{"formula": "hafnium zirconium oxide (HfZr2O6)", "sg": "I4/mmm, #139", "case": "under 6 GPa pressure", "xc": "PET-OMAD-S (machine-learned potential)", "volume [Å^3/atom]": 10.5}
{"formula": "scandium aluminum nitride (Sc4Al3N7)", "sg": "R3m, #160", "xc": "DFT (PBEsol)", "volume [Å^3/atom]": 10.0}
{"formula": "intermetallic TaW2Mo2", "sg": "C2/m, #12", "xc": "DFT (PBEsol)", "volume [Å^3/atom]": 15.9}
{"formula": "GeBi2Sb2S7", "sg": "P-3m1", "xc": "rev-vdW-DF2", "volume [Å^3/atom]": 24.3}
{"formula": "CaSrZrSnO6", "sg": "P4/mmm, #123", "xc": "DFT (PBEsol)", "volume [Å^3/atom]": 13.6}
{"formula": "indium tungsten oxide (In6WO12)", "sg": "R-3, #148", "case": "(0001) in-plane biaxial strain of +0.75%", "xc": "DFT (PBEsol)", "volume [Å^3/atom]": 12.4, "expt.": "unstrained In6WO12 (R-3): volume 12.19 Å³/atom (diffraction)"}
{"formula": "Sb2S2Te", "sg": "I4/mmm, #139", "case": "under 4 GPa pressure", "xc": "DFT (PBE)", "volume [Å^3/atom]": 24.4}
{"formula": "Hg4SSeTe2", "sg": "R3m", "xc": "PET-OMAD-S (machine-learned potential)", "volume [Å^3/atom]": 30.7}